Calculated properties

In the lab, bulk Nb (Im-3m) shows a band gap of 0 eV (a metal, no gap).
Task: estimate the DFT-r2SCAN result for the (1 1 1) columbium surface [Fd-3m] (15.4 Å thick).
Answer: computed band gap 0.00 eV

Task: estimate the HISS result for the (010) surface of Cd2OS [Cm] (3.9 Å film).
Answer: computed band gap 3.53 eV

Task: estimate the DFT-PBEsol result for the (010) surface of CuVO3 [Cm] (9.4 Å film).
Answer: computed band gap 0.21 eV

Q: What does DFT-r2SCAN give for the (1 1 0) ZrAu2Al surface [Fm-3m] (9.3 Å thick)?
A: The computed band gap is 0.00 eV.

Measurements on bulk WP2 (Cmc21) find a band gap of 0 eV (a metal, no gap).
Task: estimate the rev-vdW-DF2 result for the (1 0 0) beta-tungsten diphosphide surface (4.7 Å thick).
Answer: computed band gap 0.00 eV

Q: What does HISS give for the (0 1 0) Ba3MoO6 surface [C2/m] (12.1 Å thick) (remark: doubtful: the cells may differ in a second way, such as a distortion that only some of them made, so their differences needn't come from the stated change)?
A: The computed band gap is 4.38 eV.

Task: estimate the DFT-r2SCAN result for the (1 0 1) ZrCo2Ni4 surface [I4/mmm] (11.0 Å thick).
Answer: computed band gap 0.00 eV

Task: estimate the DFT-PBEsol result for the (110) surface of Cu2CdSiS2Te2 [Fmm2] (8.6 Å film).
Answer: computed band gap 0.38 eV

Q: What does DFT-r2SCAN give for the (0 1 0) BiAs3Se6 surface [P21/m] (3.8 Å thick)?
A: The computed band gap is 1.69 eV.

Task: estimate the DFT (LDA) result for ordered Al0.25In0.75N [Amm2].
Answer: computed band gap 0.36 eV

Q: What does PBEsol+DMFT give for the (100) surface of LaCuCoP2 [I-4m2] (3.9 Å film)?
A: The computed band gap is 0.00 eV.

Task: estimate the GW (G0W0@PBEsol) result for ordered AlP0.75As0.25 [P3m1].
Answer: computed band gap 2.21 eV

Task: estimate the DFT-HSE06 result for the (11-20) Al5PAsSb3 surface [R3m] (8.4 Å thick).
Answer: computed band gap 1.46 eV

Q: What does DFT-r2SCAN give for the (1 0 1) La2NiGa10 surface [I4/mmm] (4.2 Å thick)?
A: The computed band gap is 0.00 eV.

Q: What does DFT-HSE06 give for SrCdSbBr [C2/m]?
A: The computed band gap is 1.07 eV.

Experimentally, bulk HoVO4 (I41/amd) has a band gap of 3.79 eV (optical absorption).
Q: What does DFT-PBEsol give for the (0 0 1) holmium vanadate surface [I41/a] (11.1 Å thick) (remark: doubtful)?
A: The computed band gap is 0.52 eV.